Computed values

crystal & symmetry & case & theory & calculated electronic band gap [eV] & measured \\
\hline
In$_4$P$_2$AsSb & P3m1, trigonal & P = 4 GPa & HSE12s & 0.18 & - \\
CrB-type zirconium monosilicide & - & - & HSE12s & 0.00 & ZrSi (phase not stated): band gap = 0 eV (metallic, no gap) \\
α-silver aluminate & - & - & LDA & 1.61 & band gap = 3.2 eV (3-layer polytype, powder, diffuse reflectance) \\
CdSnSiO5 & C2/c & at 4 GPa & M06-2X & 7.83 & - \\
rutile magnesium fluoride & - & starting from the rutile prototype & r²SCANh & 9.19 & band gap = 12.2 eV \\
CdAg$_2$GeSeTe$_3$ & Cm, monoclinic & +1% strain applied along the [100] axis & r2SCAN & 0.15 & - \\
Sn$_2$Pd & Pnnm, orthorhombic & - & HISS+SOC & 0.00 & Sn2Pd (I41/acd): band gap = 0 eV (a metal, no gap) \\
Al$_5$Ga$_2$As$_5$Sb$_2$ & R3m, rhombohedral & - & vdW-DF-cx & 0.42 & - \\